With DFT (r2SCAN), we obtain for the ordered In0.2Ga0.4Al0.4N (110) surface in I4mm (4.3-Å-thick slab) a valence band maximum below the vacuum level of 4.4 eV.
Calculations on Ge_Sn in SnNiHf4 in P4/mcc (substituted fraction x = 1/4) with DFT (r2SCAN) yield an electronic density of states near the Fermi level (within about 0.4 eV) of 0.945 states/eV per atom.
Measurements on undoped CuGaO2 (R-3m) find a band gap of 2.55 eV (powder, optical absorption). Calculations on Na substituting for Ga in delafossite CuGaO2 in R-3m (25% Na) with hybrid DFT (HSE06) yield a calculated widest DOS gap near the Fermi level E_F of 1.115 eV, a calculated electronic gap between occupied and empty levels of 0.000 eV, a cell spin magnetic moment of 2 μ_B and a max. atomic spin moment m_s of 0.470 μ_B.
With DFT (r2SCAN), we obtain for the (001) surface of Mg2YAu in Cmcm (12.0 Å film) a WF of 3.3 eV.
With SOGGA, we obtain for Fe3Ce4B6 in R-3m an electronic density of states near the Fermi level (within about 0.4 eV) of 1.174 states/eV per atom, a spin polarization ratio near the Fermi energy of -2.12 % and a max. atomic spin moment m_s of 2.548 μ_B.
With DFT (r2SCAN), we obtain for the (100) surface of CrAs2 in C2/m (7.6 Å film) a net spin moment of 0.5 Bohr magnetons per atom.
Calculations on Na_Fe in rhombohedral bismuth ferrite (substituted fraction x = 1/8) with DFT (r2SCAN) yield a cell spin magnetic moment of 3 μ_B and a max. atomic spin moment m_s of 3.882 μ_B.
Calculations on GaCu2AgTe4 in Amm2 with r2SCAN+SOC yield an electronic density of states near the Fermi level (within about 0.4 eV) of 0.470 states/eV per atom.